When ordered Hg₀.₅Cd₀.₅Te in P4̄m2 is calculated with HSE06 hybrid DFT, the theoretical band gap with spin-orbit coupling is 0.46 eV.

Experiment gives ZnGeN2 (beta-NaFeO2-type orthorhombic, Pna21) a band gap of 3.4 eV (powder, UV-vis diffuse reflectance). We ran dielectric-dependent hybrid r2SCAN on ZnGeN₂ in Pna2₁ and found that its theoretical band gap with spin-orbit coupling is 3.76 eV.

When CdZnTe2 in P-4m2 is calculated with HSE06 hybrid DFT, the theoretical band gap with spin-orbit coupling is 1.54 eV.

Measurements on ZnSe (F-43m) find a band gap of 2.7 eV (p-type). When ZnSe in F4̄3m is calculated with HSE06 hybrid DFT, the theoretical band gap with spin-orbit coupling is 2.35 eV.

We ran dielectric-dependent hybrid r2SCAN on Ge in Fd3̄m and found that its theoretical band gap with spin-orbit coupling is 0.64 eV.

Measurements on CdF2 (Fm-3m) find a band gap of 8.0 eV (approximate). We ran r2SCAN+rVV10 on CdF₂ in Fm3̄m and found that its theoretical band gap with spin-orbit coupling is 3.74 eV.

In the lab, GaAs (F-43m) shows a band gap of 1.43 eV (zincblende). When GaAs in F-43m is calculated with r2SCAN+rVV10, the theoretical band gap with spin-orbit coupling is 0.90 eV.

In experiments on ZnSnSb2 (I-42d), the band gap is 0.4 eV (chalcopyrite). When ZnSnSb₂ in I4̄2d is calculated with dielectric-dependent hybrid r2SCAN, the theoretical band gap with spin-orbit coupling is 0.35 eV.